Computed values

compound	symmetry	system	theory	result	experimental value
AuCuSn	I4/mmm	-	PBE	density 11.16 g/cm^3; mean nearest-neighbour (NN) spacing 2.721 Å; lattice parameter a 4.169 Å; c lattice constant 12.98 Å; average distance from the Au site to its 9 nearest neighbors 2.823 Å	-
α-germanium monotelluride	R3m, no. 160	under biaxial strain of -1% in the (11-20) plane	PBE	V/N 28 A^3/atom	unstrained GeTe (Fm-3m): volume 27.27 Å³/atom (diffraction)
Ni2In3	P-3m1	+1% biaxial strain in the (0001) plane	LDA	density of states N(E) averaged over approximately EF ± 0.2 eV 0.344 states/eV per atom; mean in-plane stress σ∥ (positive = tensile) 2.149 GPa	-
alpha-SnCN2H5I3	Amm2, no. 38	+3% [010] uniaxial strain	r2SCAN	largest Sn–ligand distance in the first coordination shell 3.856 Å; average lateral strain -0.013 %	-